Calculated properties

Bi-IV, -0.8% biaxial strain in the (001) plane by DFT-PBEsol => lattice constant a 11.25 Å, lattice constant b 6.610 Å, lattice constant c 6.583 Å, density 11.34 g/cm³, mean distance to the nearest neighbour 3.295 Å, shortest distance from Bi to its first shell of neighbours 3.246 Å [measured: Bi (Cmce): a = 4.53, c = 4.87 Å (film, 1 layer, 295 K, STM, on the paper's own axes); unstrained Bi (A7, R-3m): density 9.8 g/cm³ (293 K)]
MgRuP2 in R3m, at 2 GPa by DFT-PBE => lattice constant a 3.795 Å, lattice constant c 19.57 Å, density 3.823 g/cm³, mean distance to the nearest neighbour 2.307 Å, shortest distance from P to its first shell of neighbours 2.234 Å, longest distance from P to its first shell of neighbours 2.512 Å
orthorhombic PtSiTi in #62 by DFT-PBE => lattice constant a 6.373 Å, lattice constant b 3.816 Å, lattice constant c 7.397 Å, density 10.01 g/cm³, mean distance to the nearest neighbour 2.485 Å, shortest distance from Ti to its first shell of neighbours 2.649 Å [measured: a = 6.336, b = 3.802, c = 7.337 Å (powder XRD, on the paper's own axes)]
rhombohedral Ba2Co2CsF9 in #160 by PBE+U => lattice constant a 5.993 Å, lattice constant c 21.34 Å
B2 WMo in Pm-3m, -4.5% uniaxial strain along [111] by DFT-PBEsol => lattice constant a 3.127 Å, density 15.23 g/cm³, mean distance to the nearest neighbour 2.600 Å, shortest distance from Mo to its first shell of neighbours 2.600 Å, longest distance from Mo to its first shell of neighbours 2.743 Å, mean transverse strain 1.398 %
tetragonal H4Li2Pt in #139 by DFT-PBEsol => lattice constant a 4.729 Å, lattice constant c 5.702 Å, density 5.548 g/cm³, mean distance to the nearest neighbour 1.805 Å
CoCrS2Br2, sheet by DFT-PBE => lattice constant a 3.471 Å, lattice constant b 4.597 Å, mean distance to the nearest neighbour 2.360 Å, height between the outermost atoms 5.565 Å, shortest distance from S to its first shell of neighbours 2.260 Å, longest distance from S to its first shell of neighbours 2.375 Å
trigonal In4SSeTe2 in #156, +4.5% biaxial strain in the (0001) plane by PBE+D3(BJ) => lattice constant a 4.334 Å, lattice constant c 16.33 Å, density 5.162 g/cm³, mean distance to the nearest neighbour 2.760 Å, shortest distance from S to its first shell of neighbours 2.650 Å, longest distance from S to its first shell of neighbours 2.650 Å
rhombohedral Al2BaHfO6 in #155 by DFT-PBEsol => lattice constant a 5.340 Å, lattice constant c 13.11 Å, density 7.170 g/cm³, mean distance to the nearest neighbour 1.993 Å
orthorhombic NiO7Sn2Y in #67 by PBE+U => lattice constant a 7.774 Å, lattice constant b 13.66 Å, lattice constant c 5.134 Å
orthorhombic N3Nb2Zr in #71, +2.4% biaxial strain in the (100) plane by DFT-PBE => lattice constant a 3.095 Å, lattice constant b 4.577 Å, lattice constant c 9.833 Å, density 7.607 g/cm³, mean distance to the nearest neighbour 2.226 Å, shortest distance from N to its first shell of neighbours 2.209 Å
monoclinic CoPt3Si4 in #6, +0.5% biaxial strain in the (001) plane by DFT (r2SCAN) => lattice constant a 5.430 Å, lattice constant b 3.547 Å, lattice constant c 5.900 Å, density 11.05 g/cm³, mean distance to the nearest neighbour 2.356 Å, shortest distance from Co to its first shell of neighbours 2.313 Å
rhombohedral AlMo3Nb3Pt in #146, +1% uniaxial strain along [0001] by DFT-PBE => lattice constant a 7.180 Å, lattice constant c 8.866 Å, density 9.926 g/cm³, mean distance to the nearest neighbour 2.598 Å, shortest distance from Mo to its first shell of neighbours 2.525 Å, longest distance from Mo to its first shell of neighbours 3.151 Å
In3GaAsSb3 in Pmm2, +1.6% uniaxial strain along [010] by DFT-PBEsol => lattice constant a 4.454 Å, lattice constant b 4.539 Å, lattice constant c 12.53 Å, density 5.600 g/cm³, mean distance to the nearest neighbour 2.713 Å, shortest distance from Sb to its first shell of neighbours 2.684 Å
InGaN2 in P3m1, +0.75% uniaxial strain along [1-100] by DFT-PBEsol => lattice constant a 3.371 Å, lattice constant c 5.492 Å, density 6.564 g/cm³, mean distance to the nearest neighbour 1.994 Å, shortest distance from In to its first shell of neighbours 2.104 Å, longest distance from In to its first shell of neighbours 2.172 Å
orthorhombic O5Ta2 in #65, +2% uniaxial strain along [010] by DFT-PBE => lattice constant a 3.828 Å, lattice constant b 13.41 Å, lattice constant c 3.890 Å, density 7.347 g/cm³, mean distance to the nearest neighbour 1.953 Å, shortest distance from Ta to its first shell of neighbours 1.929 Å [measured: unstrained O5Ta2 (rhombic): density 8.2 g/cm³]
monoclinic As2MnNiO6 in #15 by PBE+U => lattice constant a 9.659 Å, lattice constant b 5.642 Å, lattice constant c 9.358 Å, β of the conventional cell 107.2 °
tetragonal I6LiNa2Sb in #83 by DFT-PBE => lattice constant a 8.254 Å, lattice constant c 5.860 Å, density 3.894 g/cm³, mean distance to the nearest neighbour 3.089 Å
orthorhombic Au3Cu4 in #44, +2% biaxial strain in the (001) plane by DFT-PBEsol => lattice constant a 2.824 Å, lattice constant b 3.543 Å, lattice constant c 19.59 Å, density 14.32 g/cm³, mean distance to the nearest neighbour 2.575 Å, shortest distance from Cu to its first shell of neighbours 2.450 Å
orthorhombic LiO6RbTa2 in #38, -1% biaxial strain in the (001) plane by DFT-PBE => lattice constant a 7.894 Å, lattice constant b 5.621 Å, lattice constant c 5.841 Å, density 7.052 g/cm³, mean distance to the nearest neighbour 2.013 Å, shortest distance from Li to its first shell of neighbours 1.937 Å
zinc-blende AlAs by DFT-PBE => lattice constant a 5.732 Å, density 3.594 g/cm³, mean distance to the nearest neighbour 2.482 Å, shortest distance from As to its first shell of neighbours 2.482 Å, longest distance from As to its first shell of neighbours 2.482 Å [measured: a = 5.66 Å (zincblende, 291 K), density 3.717 g/cm³ (zincblende, 300 K)]
orthorhombic Ba2O6PbTi in #25 by DFT (r2SCAN) => lattice constant a 4.154 Å, lattice constant b 8.220 Å, lattice constant c 4.241 Å, density 7.175 g/cm³, mean distance to the nearest neighbour 2.152 Å, shortest distance from Pb to its first shell of neighbours 2.077 Å
tetragonal Ba2IrO6Ta in #123, +1.5% biaxial strain in the (001) plane by DFT (r2SCAN) => lattice constant a 4.170 Å, lattice constant c 7.981 Å, density 8.898 g/cm³, mean distance to the nearest neighbour 2.173 Å, shortest distance from Ta to its first shell of neighbours 1.934 Å, longest distance from Ta to its first shell of neighbours 2.085 Å
monoclinic SeTe3W2 in #6 by r²SCAN+D3(BJ) => lattice constant a 6.189 Å, lattice constant b 3.437 Å, lattice constant c 14.09 Å, density 9.214 g/cm³, mean distance to the nearest neighbour 2.677 Å, β of the conventional cell 93.75 °
AgCu4NiSn2 in R3m by DFT-PBEsol => lattice constant a 4.325 Å, lattice constant c 21.31 Å, density 9.498 g/cm³, mean distance to the nearest neighbour 2.571 Å
NbZr3O8 in R-3m by DFT-PBEsol => lattice constant a 3.564 Å, lattice constant c 34.86 Å, density 6.423 g/cm³, mean distance to the nearest neighbour 2.167 Å, shortest distance from Zr to its first shell of neighbours 2.187 Å, longest distance from Zr to its first shell of neighbours 2.213 Å
Ge8SSe7 in Pm, -2.4% uniaxial strain along [010] by rev-vdW-DF2 => lattice constant a 8.950 Å, lattice constant b 3.779 Å, lattice constant c 10.98 Å, density 5.211 g/cm³, mean distance to the nearest neighbour 2.560 Å, shortest distance from Se to its first shell of neighbours 2.581 Å
trigonal Al7Co4Cu3 in #156, +1.6% uniaxial strain along [11-20] by DFT-PBE => lattice constant a 2.748 Å, lattice constant c 28.16 Å, density 5.490 g/cm³, mean distance to the nearest neighbour 2.470 Å, shortest distance from Al to its first shell of neighbours 2.430 Å, longest distance from Al to its first shell of neighbours 2.855 Å
cubic Mn16Pd7Sc6 in #225 by DFT-PBE => lattice constant a 12.37 Å
NiAgCu2 in R-3m by DFT-PBEsol => lattice constant a 2.625 Å, lattice constant c 25.24 Å, density 9.716 g/cm³, mean distance to the nearest neighbour 2.505 Å
monoclinic GeO6Si2 in #5, -0.8% uniaxial strain along [001] by DFT-PBEsol => lattice constant a 8.681 Å, lattice constant b 4.926 Å, lattice constant c 5.478 Å, density 3.187 g/cm³, mean distance to the nearest neighbour 1.649 Å, shortest distance from Si to its first shell of neighbours 1.632 Å
cubic F6FeTl3 in #225 by PBE+U => lattice constant a 9.210 Å